Computed values

Crystal & Symmetry & Case & Method & Remark & Result & experiment \\
\hline
ordered Ba$_{0.5}$Sr$_{0.5}$TaO$_3$ & P4/mmm & +1.6% axial strain along [100] at fixed cross-section & PBEsol & - & mean nearest-neighbour distance 2.194 Å; shortest bond length from Ta to its first coordination sphere 2.000 Å; maximum first-shell Ta–neighbour separation r$_{max}$ 2.059 Å & - \\
PdReS$_4$ & Imma & - & PET-OMat-S (machine-learned potential) & - & volume 19.9 Å³ per atom & - \\
β-NiAl & - & biaxial ε$_∥$ = +1.5%, (001) plane & EAM (force field) & - & E$_{strained}$ − E$_{unstrained}$ 2.021 meV atom⁻¹; average in-plane stress (σ$_{xx}$ + σ$_{yy}$)/2 (tensile > 0) 1.980 GPa & - \\
MoSSe & P$\bar{6}$m2 & ε_[0001] = -0.5%, uniaxial & SevenNet-l3i5+D3(BJ) (machine-learned potential) & - & volume 18.4 Å³ per atom & - \\
LaTaO4 & C2/c & - & PBEsol & without LO-TO splitting & highest phonon wavenumber at q = 0 (without LO–TO splitting) 784 cm^-1 & LaTaO4 (P21/c): highest zone-centre phonon 832 cm⁻¹ (polycrystal, 97.5% dense, infrared reflectivity fit) \\
WS2 & P63/mmc & - & optB86b-vdW & - & volume 18.0 Å³ per atom & volume 17.68 Å³/atom (diffraction) \\
TlTi$_5$Se$_8$ & C2/m & external pressure of 3 GPa & LDA & - & volume 19.0 Å³ per atom & TlTi5Se8 (C2/m) at ambient pressure: volume 21.22 Å³/atom (diffraction) \\
InSc3O6 & R3 & - & r²SCAN & - & theoretical energy gap 4.61 eV & - \\